Simulation summary

crystal & space group & case & functional & remark & result & expt. \\
\hline
Al3NPAs & P3m1, No. 156 & +2% biaxial strain in the (0001) plane, other dimensions held & PBEsol & - & strain energy 8.735 meV/atom; mean in-plane stress (negative in compression) 3.944 GPa & - \\
AuScTe2 & P4/mmm & - & LDA & - & near-Fermi-level density of states (DOS, window half-width ≈ 0.4 eV) 0.474 states/eV per atom & - \\
ordered LiTa0.5Nb0.5O3 & P4/m, No. 83 & - & PBE & - & electron effective mass 0.46 m_0 & - \\
Fe4Co3Ni & Im-3m, No. 229 & - & PBE & - & near-Fermi-level density of states (DOS, window half-width ≈ 0.4 eV) 0.939 states/eV per atom; spin polarisation of the electronic states near the Fermi level -67.29 %; maximum local spin moment 2.774 μB & - \\
ScAs2S4I & P4/mmm & on the lattice of ScSb2S4I & r²SCAN & - & near-Fermi-level density of states (DOS, window half-width ≈ 0.2 eV) 0.520 states/eV per atom & - \\
ordered AlSe0.5S0.5 & - & nanosheet & PBEsol & - & average in-plane Young's modulus Y_2D 76.16 N/m & - \\
Li4Co3WO8 & R-3m, No. 166 & - & PBE+U & - & formation energy per atom -1.92 eV atom⁻¹ & - \\
α-quartz SiO2 & P3221 & -1.2% uniaxial strain along [0001] & PBEsol & - & strain energy 0.671 meV/atom; stress along the uniaxial loading direction (positive for tension) -1.108 GPa & - \\
Hf3Nb2Al3 & P6_3/mcm, No. 193 & - & PBEsol & - & near-Fermi-level density of states (DOS, window half-width ≈ 0.4 eV) 0.719 states/eV per atom & - \\
HfSnO4 & P4/mmm, No. 123 & - & WC & - & calculated minimum direct energy gap 0.798 eV & - \\
TlAlSb2 & P-4m2, No. 115 & - & r²SCAN & - & volume per atom 33.1 A^3/atom & - \\
B2 CoFe & - & - & LDA & - & Debye characteristic temperature from elastic data 507.4 K & - \\
TiCo6Si2Ge4 & P-6m2, No. 187 & - & PBE & - & near-Fermi-level density of states (DOS, window half-width ≈ 0.4 eV) 0.698 states/eV per atom & - \\
SnTiO4 & I4_1/amd, No. 141 & - & PBEsol & - & crystallographic density D_x 5.268 g/cc; avg. NN distance r_NN 1.844 Å; lattice parameter a 6.648 Å; cell length c 6.578 Å; average nearest-neighbor distance at the 8-coordinate Sn site 2.251 Å & - \\
FeP2 & Pnnm, No. 58 & on the lattice of FeAs2 & PET-OMat-S (machine-learned potential) & - & lowest ω_opt(Γ) (< 0 if imaginary) -110.3 cm-1 & - \\
TiHf2C2N & P3m1, No. 156 & - & revPBE & - & near-Fermi-level density of states (DOS, window half-width ≈ 0.2 eV) 0.216 states/eV per atom & - \\
spinel Zr3N4 & - & - & HSE06@PBE & - & calculated band gap E_g 1.71 eV & Zr3N4 (cubic Th3P4 type, I-43d): band gap 1.6 eV (direct; spectroscopy combined with theory, soft X-ray spectroscopy) \\
Fe5Pd3Pt2 & R-3m & - & MACE-MPA-0 (machine-learned potential) & - & formation energy per atom -0.01 eV atom⁻¹ & - \\
zincblende CdS & - & +2% uniaxial strain along [111] & GW (G₀W₀@LDA) & - & calculated minimum direct energy gap 1.951 eV & unstrained CdS (sphalerite, F-43m): band gap 2.4 eV \\
TiWTaC3 & P3m1, No. 156 & -1.5% biaxial strain in the (0001) plane & PBE & - & near-Fermi-level density of states (DOS, window half-width ≈ 0.2 eV) 0.346 states/eV per atom & - \\
Ti4Fe2O & C2/m, No. 12 & +1.5% biaxial strain in the (001) plane & PET-OMAD-S (machine-learned potential) & - & volume per atom 12.9 A^3/atom & unstrained Ti4Fe2O (Fd-3m): volume 12.82 Å³/atom (diffraction) \\
Zr2SnO3 & P-6m2, No. 187 & - & MACE-MPA-0 (machine-learned potential) & doubtful: it relaxed to a cell whose proportions differ from the given one's by over 8% & formation energy per atom -2.14 eV atom⁻¹ & - \\
ordered In0.5Al0.5Sb & Pmn2_1, No. 31 & -0.75% biaxial strain in the (100) plane & PBEsol & - & strain energy 1.035 meV/atom; mean in-plane stress (negative in compression) -0.694 GPa & - \\
RuCoPdSi6 & I4mm, No. 107 & - & PBEsol & doubtful: it includes the strain energy of another functional's geometry & formation energy per atom -0.38 eV atom⁻¹ & - \\
hcp Pb & - & - & PBE & - & near-Fermi-level density of states (DOS, window half-width ≈ 0.2 eV) 0.569 states/eV per atom; Fermi velocity averaged over the Fermi surface 11.14 10⁵ m/s; direction-averaged ω_p 8.310 eV; ω_p (basal plane) 8.144 eV; intraband plasma frequency ω_p (E ∥ c) 8.634 eV; orientation-averaged ρλ product 9.067 10⁻¹⁶ Ω m² & Pb (Fm-3m): plasma energy 7.36 eV (Drude fit by eye to infrared optical constants), plasma energy 7.36 eV (from a Drude fit to permittivity) \\
Mg3Se2Te & P3m1 & +1.5% biaxial strain in the (0001) plane & PBEsol & - & lattice parameter a 4.396 Å; cell length c 20.63 Å; crystallographic density D_x 3.449 g/cc; avg. NN distance r_NN 2.611 Å; shortest Mg–neighbor distance in the first coordination shell 2.575 Å; maximum distance from Mg to its first-shell neighbors 2.804 Å & - \\
tetragonal BaNi2As2 & I4/mmm & +2% uniaxial strain along [001] & PBEsol & doubtful: it includes the strain energy of another functional's geometry & strain energy 2.057 meV/atom & - \\
ordered Sn0.5Ge0.5S0.25Se0.75 & - & nanosheet & HSEsol & doubtful & electron affinity (EA) 3.17 eV & - \\
ordered Sc0.125Ga0.125Al0.75N & C2/m, No. 12 & +0.75% biaxial strain in the (100) plane & PET-OMat-S (machine-learned potential) & - & strain energy 1.275 meV/atom; mean in-plane stress (negative in compression) 2.887 GPa & - \\
Sn & Imma, No. 74 & - & SevenNet-l3i5 (machine-learned potential) & doubtful & volume per atom 28.7 A^3/atom & Sn (I41/amd): volume 27.05 Å³/atom (diffraction) \\
BaCrNO5 & Cm, No. 8 & - & PBE+U & - & maximum local spin moment 2.970 μB & - \\
antiperovskite Cr3PtN & - & no spin & WC & doubtful: it includes the strain energy of another functional's geometry & E − E(FM start) -1.27 meV per Cr atom & - \\